orthorhombic Y2NiPt (Pmn21, orthorhombic) | r2SCAN | volume 21.2 Å³/atom
triclinic C12H12N2O6 (P-1, triclinic) | r2SCAN+rVV10 | volume 9.0 Å³/atom; vs experiment: volume = 9.74 Å³/atom (298 K, diffraction)
tetragonal Co2PdPtGe2 (P4mm, tetragonal) | r2SCAN | volume 13.7 Å³/atom
Yb2GeS4 (P21/m) | r2SCAN | volume 22.3 Å³/atom
tetragonal Sr2AgGa7 (P-4m2, tetragonal) | r2SCAN | volume 21.0 Å³/atom
tetragonal TiTaMoRu (P4mm, tetragonal) | r2SCAN | volume 15.6 Å³/atom
hexagonal CaAl2 (P63/mmc, hexagonal) | r2SCAN | volume 22.6 Å³/atom; vs experiment: CaAl2 (Fd-3m): volume = 21.49 Å³/atom (diffraction)
tetragonal LaSe2 (P4bm, tetragonal) | r2SCAN+rVV10 | volume 25.9 Å³/atom
orthorhombic HfSnSe3 (Pnma, orthorhombic) | r2SCAN+rVV10 | volume 26.8 Å³/atom
cubic TbGa3 (Pm-3m, cubic) | r2SCAN | volume 19.1 Å³/atom; vs experiment: volume = 19.67 Å³/atom (diffraction)
tetragonal Li3CuI4 (I-42m, tetragonal) | r2SCAN+rVV10 | volume 30.5 Å³/atom
triclinic C11H17F3N2O2 (P-1, triclinic) | r2SCAN+rVV10 | volume 8.8 Å³/atom
Ca2RhSnGe (C2/m) | r2SCAN | volume 23.5 Å³/atom
rhombohedral Nb4VSn2 (R-3m, rhombohedral) | r2SCAN | volume 18.5 Å³/atom
tetragonal Rb3PaF8 (I4/mmm, tetragonal) | r2SCAN | volume 19.4 Å³/atom
Ag2S (P4/nmm) | r2SCAN | volume 22.6 Å³/atom; vs experiment: Ag2S (P21/c): volume = 18.90 Å³/atom (diffraction)
NaLi3BaB6O12 (R-3) | r2SCAN | volume 10.4 Å³/atom
rhombohedral Rb4NaNp3Se8 (R-3m, rhombohedral) | r2SCAN+rVV10 | volume 31.1 Å³/atom
orthorhombic YScNiCu (Amm2, orthorhombic) | r2SCAN | volume 18.9 Å³/atom
triclinic C22H34Al2N2 (P-1, triclinic) | r2SCAN+rVV10 | volume 9.1 Å³/atom
trigonal BiMgAtO6 (P312, trigonal) | r2SCAN | volume 13.7 Å³/atom
monoclinic Zr2Pd4Cu3 (C2/m, monoclinic) | r2SCAN | volume 15.1 Å³/atom
monoclinic Ca3Zn4Si2 (C2/m, monoclinic) | r2SCAN | volume 21.0 Å³/atom
monoclinic Ni5B2 (C2/c, monoclinic) | r2SCAN | volume 9.1 Å³/atom
monoclinic C4H12N4O6 (C2/c, monoclinic) | r2SCAN+rVV10 | volume 8.3 Å³/atom; vs experiment: volume = 8.91 Å³/atom (273 K, diffraction)
orthorhombic La3Ag2Zn2Si4 (Immm, orthorhombic) | r2SCAN | volume 21.2 Å³/atom
monoclinic Li2PbThS4 (P2/m, monoclinic) | r2SCAN | volume 22.8 Å³/atom
MgIn4Sn (C2/c) | r2SCAN | volume 25.6 Å³/atom
trigonal Ba3MgRh2O9 (P-3m1, trigonal) | r2SCAN | volume 13.0 Å³/atom
monoclinic Rb3Pb2US6 (C2/m, monoclinic) | r2SCAN+rVV10 | volume 28.9 Å³/atom
orthorhombic NaAc(CO3)2 (Pmc21, orthorhombic) | r2SCAN | volume 12.8 Å³/atom
monoclinic Cs6H2Br3F (C2/m, monoclinic) | r2SCAN+rVV10 | volume 37.2 Å³/atom